Simulation summary

* ordered In0.4Ga0.6Sb in R3m: GGA-PBEsol N(E) within ~0.2 eV of E_F 0.040 states/eV per atom, polycrystalline shear modulus in the Voigt-Reuss-Hill approximation 24.75 GPa, E_Hill 63.18 GPa, c11 82.59 GPa, c12 30.93 GPa, c13 26.05 GPa
* TiSi3C4 in Pmm2: r²SCAN low-frequency dielectric constant 14
* Ti2CuSn in P4/mmm: AM05 enthalpy of formation -0.3 eV per atom
* LaYTl2S4 in P2/m, +0.8% equibiaxial strain in (001): GGA-PBEsol cell volume per atom 27 Å³/atom
* ordered SrHf0.5Zr0.5O3 in Cm: r²SCAN avg. distance from Hf to its 6 NNs 2.112 Å
* CaLaLiS3 in C2/m, lattice fixed to that of CaYLiS3: r²SCAN (remark: without LO-TO splitting) top zone-centre optical mode 411 cm⁻¹
* Na2SnTeO6 in R3, [0001] axis strained uniaxially by +1%: DD-RSH-CAM calculated minimum direct band gap 6.650 eV
* CdCuSb in F-43m: BEEF-vdW N(E) within ~0.2 eV of E_F 0.342 states/eV per atom, ⟨v_F⟩ 8.277 10⁵ m/s
* In4LaY in F-43m: r²SCAN enthalpy of formation -0.6 eV per atom
* CdAl4P4Te in R3m: optB86b-vdW (remark: doubtful: it includes the strain energy of another functional's geometry) enthalpy of formation -0.5 eV per atom
* Ni2CuSn in I4/mmm, -1% equibiaxial strain in (001): PET-MAD-S 1.6 (machine-learned potential) cell volume per atom 13 Å³/atom; vs lab value: unstrained Ni2CuSn (Fm-3m): volume = 13.05 Å³/atom (diffraction)
* MgZn2SeTe2 in Imm2: HSE calculated minimum direct band gap 2.538 eV
* Nb8NiRu3 in C2/m: r2SCAN+rVV10 N(E) within ~0.4 eV of E_F 0.918 states/eV per atom
* ScCuSnS3 in Ama2: GGA-PBEsol electron band mass 0.52 mₑ
* Y2TiIn2 in Immm: LAK magnetization M 0.4 μ_B/atom
* B3N2P in I-4m2, at p = 5 GPa: DD-RSH-CAM calculated minimum direct band gap 2.715 eV
* ordered Zr0.5Ti0.5N in P-6: GGA-PBEsol cell volume per atom 12 Å³/atom
* Sc2GaN3 in P2/m: GGA-PBEsol compression modulus 210 GPa
* GaSbSSe3 in P1: PET-OMAD-S (machine-learned potential) softest optical mode frequency at q = 0 (negative if unstable) 32.37 cm⁻¹
* AlNbO4 in P2/c: SevenNet-l3i5+D3(BJ) (machine-learned potential) compression modulus 199 GPa
* BiNbO4 in Cmc21: PBEsol0 calculated band gap 4.3 eV; vs lab value: BiNbO4 (phase not stated): band gap = 2.6 eV
* orthorhombic MgSiN2, [100] axis strained uniaxially by +2.4%: r²SCAN longest center-to-vertex distance in the N coordination polyhedron 1.774 Å, strain averaged over the two transverse directions -0.603 %
* Pb4CdTeSe4 in I4/m: mBJ harmonic mean of the directional hole effective masses 0.387 mₑ
* MgHfIrAl in F-43m: GGA-PBEsol cell volume per atom 16 Å³/atom